DFT results

Crystal  Space group  System  Functional  Remark  Result  measured
Mo4C3  I4/mmm  -  r2SCAN  -  volume 11.3 Å³ per atom  -
MgGeN2 (magnesium germanium nitride)  P3m1  -2% strain applied along the [0001] axis  r2SCAN  -  lattice constant a 3.222 Å; lattice constant c 5.245 Å; density 4.401 g/cm³; mean distance to the nearest neighbour 1.868 Å; shortest distance from N to its first shell of neighbours 1.752 Å; longest distance from N to its first shell of neighbours 2.109 Å  unstrained MgGeN2 (Pna21): density = 4.41 g/cm³ (X-ray density, X-ray powder diffraction)
Hf3Ga5  Pmmm  -  HSE12  without LO-TO splitting  highest zone-center phonon 220 cm⁻¹  -
ZrSi (zirconium monosilicide)  F-43m  -  PBEsol  -  volume 27.2 Å³ per atom  ZrSi (Cmcm): volume = 17.49 Å³/atom (diffraction)
Ag2InBS4  I-4  -  PBEsol  -  formation energy -0.37 eV per atom  -
TiNi (nitinol)  Pmma  same cell size and shape as TiPd  HSE06  -  density of states within about 0.2 eV of the Fermi level 0.724 states/eV per atom; mean Fermi velocity 2.793 10⁵ m/s  -
Na2MoBr6  R-3  -4.5% strain applied along the [11-20] axis  rVV10  -  lowest optical phonon at the zone centre (negative if imaginary) 31.56 cm⁻¹  -
Fe6Al3VSi2  Cmmm  +1.6% strain applied along the [001] axis  PBEsol  -  volume 11.0 Å³ per atom  -